compound & space group & system & method & result & experimental value \\
\hline
SnF3 & R-3c & - & r2SCAN+rVV10 & spin polarization P of the electric current (P < 0 for minority spin) 0.00 %; rms electron velocity at the Fermi level 7.35 10⁵ m/s; minimum directional plasma frequency 3.51 eV; resistivity–mean free path product 30.4 10⁻¹⁶ Ω m²; best-axis ρλ product 30.0 10⁻¹⁶ Ω m²; (ρλ)_max (worst axis) 30.6 10⁻¹⁶ Ω m² & - \\
CdSn2I6 & C2/m, monoclinic & - & r2SCAN+rVV10 & crystal density 5.25 g/cc; formation energy ΔEcp relative to the most competing phases 7 meV per atom; cohesive energy (E_coh) 2.46 eV per atom & - \\
BaN4 & I4/mmm & - & GGA-PBEsol & mean atomic volume 17.6 A^3/atom & - \\
Sc4N3 & C2/m, monoclinic & spin-orbit: if heavy & phonons alone in r2SCAN, at 300 K & phonon-limited electrical resistivity at 300 K (r2SCAN, including any spin-orbit correction) 19.85 μΩ·cm; conduction-electron mean free path at 300 K calculated with r2SCAN plus any correction for spin-orbit interaction 10.4 nm & - \\
germanium(II) selenide & P2_1/m, monoclinic & - & optB86b-vdW & enthalpy of formation -0.24 eV per atom & GeSe (Pnma): formation enthalpy -50.3 kJ/mol (298.15 K) \\
YB2C2 & Pbam, orthorhombic & (0 1 1) surface plane & r2SCAN meta-GGA & E_vac − EF 3.47 eV & - \\
Nb3VO5 & P-1 & - & r2SCAN+U & maximum on-site magnetic moment 1.47 Bohr magnetons; μ0M 0.00 T; absolute value of the spin polarization at EF 0.00 %; magnetic energy difference ΔE = E_other − EFM (lowest-energy other order) -9 meV per magnetic atom & - \\
CsNaY3(O2)F9 & Ama2 & - & r2SCAN+rVV10 & mean atomic volume 15.5 A^3/atom & - \\
HfSnO4 & Cmmm, orthorhombic & temperature: 300 & HSE06 hybrid DFT & κL along c at 300 K (HSE06, phonon BTE) 47.73 W m⁻¹ K⁻¹ & - \\
YTiO3 & P-1 & - & HSE06, on the structure from r2SCAN+U & ε∞ (HSE06) 4.21 & YTiO3 (Pnma): electronic permittivity 4 (along a, 25 K, far-infrared ellipsometry) \\
CaMgMnTi3O8 & R3m, rhombohedral & - & r2SCAN meta-GGA & mean atomic volume 11.6 A^3/atom & - \\
Ni2Si & Pnma & (013) surface, no spin & r2SCAN meta-GGA & E_vac − EF 5.10 eV & Ni2Si (Pnma): work function 4.79 eV (polycrystal) \\
CuGaSe2 & P-4m2 & temperature: 300 & HSE06 hybrid DFT & κL along c at 300 K (HSE06, phonon BTE) 6.58 W m⁻¹ K⁻¹ & - \\
Sc3Au3Sb4 & I-43d & - & r2SCAN meta-GGA & enthalpy of formation -0.68 eV per atom & - \\
Y4Mg3Ag10 & Cmce, orthorhombic & - & r2SCAN meta-GGA & theoretical band-gap energy 0.00 eV & - \\
DyWN3 & Pna2_1, orthorhombic & - & r2SCAN meta-GGA & crystal density 10.75 g/cc; formation energy ΔEcp relative to the most competing phases 7 meV per atom & - \\
BaPbV2O7 & P2_1/c, monoclinic & - & r2SCAN+rVV10 & G 21 GPa; tensile modulus 54 GPa & - \\
Li3La3Bi4 & I-43d, cubic & - & r2SCAN meta-GGA & K0 44 GPa & - \\
Ni3CdZn2Al12 & P4/mmm, tetragonal & - & r2SCAN meta-GGA & crystal density 4.14 g/cc; formation energy ΔEcp relative to the most competing phases 39 meV per atom; cohesive energy (E_coh) 3.63 eV per atom; N(EF) 0.27 per eV per atom & - \\
KB3S5 & P1, triclinic & - & HSE06 hybrid DFT & theoretical direct gap Eg^dir 3.58 eV & - \\
AcPtSb & P6_3/mmc, hexagonal & - & r2SCAN meta-GGA & net magnetic moment μ 0.00 μB per atom & - \\
LaTiSbO6 & P312, trigonal & temperature: 300 & Boltzmann equation in PET-MAD, on a structure that the potential relaxed and DFT didn't & directionally averaged lattice contribution to the thermal conductivity at 300 K (MLFF + BTE) 5.44 W m⁻¹ K⁻¹; κph at 300 K along the most thermally conductive direction, from the BTE using a machine learning potential (MLP) 5.75 W m⁻¹ K⁻¹; smallest principal value of the MLIP-based BTE lattice thermal conductivity tensor at 300 K 4.81 W m⁻¹ K⁻¹; ratio of κL along the most conductive direction to that along the least conductive at 300 K (Boltzmann transport, ML interatomic potential) 1.20; isotopically pure mean κL at 300 K (MLIP, BTE) 5.45 W m⁻¹ K⁻¹; MLIP-BTE average phonon linewidth normalized by frequency at 300 K 1.97 % & - \\
TiMo3N4 & P6_3mc, hexagonal & - & r2SCAN meta-GGA & enthalpy of formation -0.81 eV per atom & - \\
ZnGaF5 & P-1, triclinic & - & DD-r2SCANH with spin-orbit coupling & theoretical band-gap energy 10.23 eV & - \\